We ran B3LYP on CdCl2-type cobalt(II) chloride ([11-20] axis strained by +1.6%, remaining dimensions unchanged) and found that its largest spin moment on one atom is 2.648 μB. As measured, unstrained CoCl2 (rhombohedral, R-3m) has an ordered moment of 3.1 μB (for Co, neutron diffraction).
When monoclinic Cd$_{3}$ZnSn$_{2}$O$_{8}$ (space group Pm) is calculated with SevenNet-l3i5 (machine-learned potential) (remark: without LO-TO splitting), the highest zone-center phonon frequency is 587 cm-1.
We ran PBEsol+D3 on SnGe2SiO8 (space group C2/m) (-0.5% biaxial strain in the (001) plane) and found that its calculated smallest direct gap is 1.797 eV.
When rock-salt InN (space group Fm-3m) (+0.75% shear strain between [110] and [001]) is calculated with PW91, the density of states at the Fermi level is 0.013 states/eV per atom, the energy relative to the unstrained cell is 0.265 meV/atom and the shear stress is 0.872 GPa.
When tetragonal Ga$_{3}$As$_{2}$Sb (space group I-4m2) is calculated with HSEsol, the calculated band gap is 0.50 eV.
When triclinic Pd$_{3}$PtSe$_{4}$S$_{4}$ (space group P-1) ((001)-plane biaxial strain: +1.5%) is calculated with HSE06 (remark: doubtful: the gap is so narrow that the bands may be crossed or inverted), the calculated smallest direct gap is 0.660 eV.
When wolframite-type magnesium tungsten oxide ((100)-plane biaxial strain: +0.8%) is calculated with r²SCAN, the volume is 11.0 Å³/atom. As measured, unstrained MgWO4 (P2/c) has a volume of 11.00 Å³/atom (diffraction).
When Hf3GeO8 (space group P-4m2) (at 12 GPa) is calculated with PBE, the mean electron effective mass is 0.36 m_e.